1. LaWN₃ (lanthanum tungsten nitride) (R3c), (112̄0) surface plane: r²SCAN surface energy σ 1.43 J/m^2
2. cubic calcium zirconate (Pm3̄m): r²SCAN formation energy -3.40 eV atom⁻¹; vs experimental value: CaZrO3 (Pnma): formation enthalpy -1776 kJ/mol (powder, 298.15 K, hydrofluoric acid solution calorimetry)
3. InVO4 (I41/amd), (100) surface: r²SCAN surface energy σ 0.50 J/m^2
4. In36RuTe18Se17 (P3m1): r²SCAN+rVV10 (remark: the magnetic order is undecided) magnetic moment 0.01 Bohr magnetons per atom
5. As1 Cd1 P1 Si1 (I2₁2₁2₁): HSE06 atomic volume 22.6 A^3/atom
6. Sr₃Al₂O₆ (tristrontium aluminate) (C2/c): r²SCAN optical dielectric constant calculated with r2SCAN 3.16
7. TiXe15N16H16O48F32 (Cm): r²SCAN+D4 ρ_calc 3.18 g/cc, ΔE vs. competing phases 151 meV/atom, D(E_F) 0.11 per eV per atom
8. ZrS3 (P21/m): r²SCAN+rVV10 ρ_calc 3.72 g/cc, ΔE vs. competing phases -92 meV/atom, atomization energy per atom 5.24 eV atom⁻¹; vs experimental value: density 3.66 g/cm³ (monoclinic, 298 K)